Computed values

| crystal | symmetry | system | functional | result | lab value |
|---|---|---|---|---|---|
| Ti3Sn | No. 63 | under an applied pressure of 4 GPa | DFT (r2SCAN) | volume 17 Å^3/atom | - |
| Ta3Os | No. 223 | - | MACE-MPA-0 (machine-learned potential) | volume 17 Å^3/atom | - |
| Ti5Pd | No. 123 | uniaxial [001] strain of +0.8% | LAK | calculated band gap 0.0 eV | - |
| CV2 | Pbcn | -1% uniaxial strain along [100] | DFT (PBEsol) | volume 11 Å^3/atom | unstrained CV2 (Pbcn): volume = 10.99 Å³/atom (diffraction) |
| BeNaAgSiSe4 | No. 82 | I-4 configuration, 100% heteroatomic pairs | hybrid DFT (HSE06) | calculated band gap 2.7 eV | - |
| Al4NP2As | No. 156 | under an applied pressure of 7.5 GPa | MS1 | volume 17 Å^3/atom | - |
| HP1-silicon(IV) sulfide | No. 14 | - | HSE06+D3 | average electron effective mass 0.64 m_0 | - |
| Nb5Cd | No. 65 | - | DFT (r2SCAN) | Debye temperature derived from elastic moduli 314.3 K | - |
| calcium digermanide (CaGe2) | No. 136 | - | hybrid DFT (HSE06) | calculated band gap 0.0 eV | - |
| fluorite-type americium(IV) oxide | - | +2.25% isotropic strain within the (001) plane | DFT (PBEsol) | maximum site-projected spin moment 4.792 Bohr magnetons; total energy per atom referenced to zero strain 15.28 meV atom⁻¹; direction-averaged in-plane stress σip (positive for tension) 8.327 GPa | - |
| ordered Hf0.5Ti0.5ZrO | No. 1 | under an applied pressure of 1.5 GPa | mBEEF | electronic density of states near the Fermi level (within about 0.4 eV) 0.320 states/eV per atom | - |
| ZrPt6Al | No. 123 | - | DFT (r2SCAN) | electronic density of states near the Fermi level (within about 0.2 eV) 0.479 states/eV per atom; GH 94.32 GPa; Young's modulus (Voigt–Reuss–Hill average) 250.5 GPa; elastic stiffness c11 331.4 GPa; elastic stiffness c12 193.5 GPa; elastic stiffness c13 199.1 GPa | - |